monoclinic CaCO3 (Cc)
functional: DFT-r2SCAN
cell volume per atom: 12.5 Å^3/atom
experimental value: volume 12.37 Å³/atom (diffraction)

cubic ZnTe (F-43m)
functional: DFT-r2SCAN
calculated density: 5.60 g/cm^3
energy relative to the most stable decomposition products: -403 meV atom⁻¹
atomisation energy per atom: 2.43 eV per atom
experimental value: density 5.72 g/cm³, cohesive energy 2.4 eV per atom

ErIn2Ga4 (Cmmm)
functional: DFT-r2SCAN
calculated density: 7.53 g/cm^3
DOS at the Fermi level: 0.366 per eV per atom

orthorhombic ordered NbI2.5Br0.5 (Pmmn)
functional: r²SCAN+rVV10
cell volume per atom: 35.1 Å^3/atom

tetragonal ScTiRuRh (P4mm)
functional: DFT-r2SCAN
heat of formation: -0.88 eV per atom

orthorhombic IrTe2 (Pnma)
functional: r²SCAN, for the best-conducting or the mean polarisation
remark: above a zero of ε1 at 0.58 eV that is too damped to count
energy of the lowest-lying plasmon mode for the most conducting or the mean polarization: 20.05 eV

Sc3P2S (Immm), spin-orbit: if heavy
functional: phonons alone in r²SCAN, at 300 K
phonon contribution to the electrical resistivity at 300 K: 13.86 μΩ·cm
conduction-electron mean free path at 300 K calculated with r2SCAN plus any correction for spin-orbit interaction: 13.4 nm

La2HPO2 (Imm2)
functional: r²SCAN+D4 with the gap of HSE06, with independent particles
thin-film extinction coefficient (k) at λ = 193 nm: 1.16
film refractive index at 193 nm: 2.50